rev-vdW-DF2 gives rhombohedral NbSTe (R3m, #160) a volume per atom of 23.2 Å3/atom.
PET-MAD-S 1.6 (machine-learned potential) predicts that InN (F-43m) (+2% biaxial strain in the (111) plane) has a volume per atom of 16.0 Å3/atom. As measured, unstrained InN (P63mc) has a volume of 15.39 Å³/atom (diffraction).
PBE+D2 gives α-MgCl2 (R-3m) (-1.2% biaxial strain in the (0001) plane) a volume per atom of 22.4 Å3/atom. In the lab, unstrained MgCl2 (R-3m) shows a volume of 21.88 Å³/atom (diffraction).
MACE-MPA-0 (machine-learned potential) gives Be10ZnCdO12 (P1) (+2% biaxial strain in the (010) plane) a volume per atom of 8.4 Å3/atom.
PET-OMat-S+D3(BJ) (machine-learned potential) gives wurtzite zinc selenide (P63mc, #186) (+0.75% biaxial strain in the (0001) plane) a volume per atom of 22.9 Å3/atom. Measurements on unstrained ZnSe (P63mc) find a volume of 22.39 Å³/atom (diffraction).
PBEsol predicts that orthorhombic W3Ge2Si4 (Fmm2, #42) (-1.6% biaxial strain in the (010) plane) has a volume per atom of 13.5 Å3/atom.
PBEsol gives cubic cadmium thiogallate (Fd-3m, #227) (+1.2% uniaxial strain along [001]) a volume per atom of 20.0 Å3/atom. As measured, unstrained CdGa2S4 (I-4) has a volume of 22.37 Å³/atom (diffraction).
PBE predicts that cubic PtAg3 (Pm-3m, #221) has a volume per atom of 17.1 Å3/atom.
PBE predicts that rhombohedral ordered Ga0.25Al0.75N (R-3m, #166) (+1.5% biaxial strain in the (11-20) plane) has a volume per atom of 9.0 Å3/atom.
PBE predicts that monoclinic NiAl5 (C2/m, #12) has a volume per atom of 15.0 Å3/atom.
PBE gives monoclinic ordered Sn0.25Si0.25Ge0.5 (Cm, #8) (+2% biaxial strain in the (001) plane) a volume per atom of 26.3 Å3/atom.
MACE-MPA-0 (machine-learned potential) gives hexagonal TiGe (P63/mmc, #194) a volume per atom of 21.7 Å3/atom.